Simulation summary

Mo1 O6 W1 (space group #38), +1% biaxial strain in the (001) plane by PBEsol => wavenumber of the lowest-lying optical phonon at the Brillouin zone centre (negative if imaginary) -127.0 cm^-1
SrZnO2 (space group P4/mmm) by PBE => wavenumber of the lowest-lying optical phonon at the Brillouin zone centre (negative if imaginary) -253.3 cm^-1
Cd2 S1 Se1 (space group #115) by PBE => wavenumber of the lowest-lying optical phonon at the Brillouin zone centre (negative if imaginary) 46.52 cm^-1
Cu2 Pt1 Rh1 (space group #156) by MACE-MPA-0 (machine-learned potential) => wavenumber of the lowest-lying optical phonon at the Brillouin zone centre (negative if imaginary) 33.11 cm^-1
LiInO2 (space group I41/amd), +1% uniaxial strain along [001] by PBE => wavenumber of the lowest-lying optical phonon at the Brillouin zone centre (negative if imaginary) 121.2 cm^-1
t-tellurium, +3.6% biaxial strain in the (0001) plane by r2SCAN+D3(BJ) => wavenumber of the lowest-lying optical phonon at the Brillouin zone centre (negative if imaginary) 84.92 cm^-1
Hf3 N5 Zr2 (space group #166) by PET-OMAD-S (machine-learned potential) => wavenumber of the lowest-lying optical phonon at the Brillouin zone centre (negative if imaginary) 83.32 cm^-1
Pb1 Si1 Zn1 (space group #194) by MACE-MPA-0 (machine-learned potential) => wavenumber of the lowest-lying optical phonon at the Brillouin zone centre (negative if imaginary) -58.59 cm^-1
Hg5S4Se (space group R3m) by Stillinger-Weber (force field) => wavenumber of the lowest-lying optical phonon at the Brillouin zone centre (negative if imaginary) 29.60 cm^-1
TiTa2W2Cr (space group C2/m) by PBEsol => wavenumber of the lowest-lying optical phonon at the Brillouin zone centre (negative if imaginary) 116.8 cm^-1
rock-salt lead(II) selenide (space group #225), +1.6% biaxial strain in the (001) plane by PET-OMat-S (machine-learned potential) => wavenumber of the lowest-lying optical phonon at the Brillouin zone centre (negative if imaginary) -34.27 cm^-1
C1 N1 Nb1 Zr1 (space group #123), -0.5% uniaxial strain along [001] by PBEsol => wavenumber of the lowest-lying optical phonon at the Brillouin zone centre (negative if imaginary) 204.5 cm^-1
BeSO4 (space group I-4) by MACE-MPA-0 (machine-learned potential) => wavenumber of the lowest-lying optical phonon at the Brillouin zone centre (negative if imaginary) 168.8 cm^-1
Al1 As1 Ga2 Sb2 (space group #156) by PBEsol => wavenumber of the lowest-lying optical phonon at the Brillouin zone centre (negative if imaginary) 40.70 cm^-1
Hf1 Ir2 Nb1 O8 (space group #12) by SevenNet-0 (machine-learned potential) => wavenumber of the lowest-lying optical phonon at the Brillouin zone centre (negative if imaginary) 60.67 cm^-1
TiSiO4 (titanium orthosilicate) (space group #65) by PBEsol (remark: doubtful) => wavenumber of the lowest-lying optical phonon at the Brillouin zone centre (negative if imaginary) 109.4 cm^-1, mean high-frequency relative permittivity 5.744, directionally averaged long-wavelength refractive index 2.397
Ga1 La1 Se3 (space group #221) by PET-OMAD-S (machine-learned potential) => wavenumber of the lowest-lying optical phonon at the Brillouin zone centre (negative if imaginary) -91.41 cm^-1
Mo2 W1 (space group #164), -1.5% uniaxial strain along [0001] by PET-OMat-S (machine-learned potential) => wavenumber of the lowest-lying optical phonon at the Brillouin zone centre (negative if imaginary) 171.7 cm^-1
high-temperature clinoenstatite (MgSiO3) (space group C2/c), +1% uniaxial strain along [100], other dimensions held by PBE => wavenumber of the lowest-lying optical phonon at the Brillouin zone centre (negative if imaginary) 118.0 cm^-1, mean high-frequency relative permittivity 2.777, directionally averaged long-wavelength refractive index 1.667 [measured: unstrained MgSiO3 (Pbca): electronic permittivity = 2.76 (along a, 60 K, polarised infrared reflectance); unstrained MgSiO3 (enstatite): refractive index = 1.65 (approximate average index)]
NiAs-type scandium monotelluride by MACE-MPA-0 (machine-learned potential) => wavenumber of the lowest-lying optical phonon at the Brillouin zone centre (negative if imaginary) 110.7 cm^-1
Y2In3AlN6 (space group Cm) by PET-OMAD-S (machine-learned potential) => wavenumber of the lowest-lying optical phonon at the Brillouin zone centre (negative if imaginary) -96.29 cm^-1
Ge2 La1 Ru2 (space group #139), +2% biaxial strain in the (110) plane, other dimensions held by MACE-MPA-0 (machine-learned potential) => wavenumber of the lowest-lying optical phonon at the Brillouin zone centre (negative if imaginary) 67.81 cm^-1
S1 Sn3 Te2 (space group #164), -1% uniaxial strain along [0001] by SevenNet-0 (machine-learned potential) => wavenumber of the lowest-lying optical phonon at the Brillouin zone centre (negative if imaginary) -55.90 cm^-1
MoN (space group P63mc) by MACE-MPA-0 (machine-learned potential) => wavenumber of the lowest-lying optical phonon at the Brillouin zone centre (negative if imaginary) 86.05 cm^-1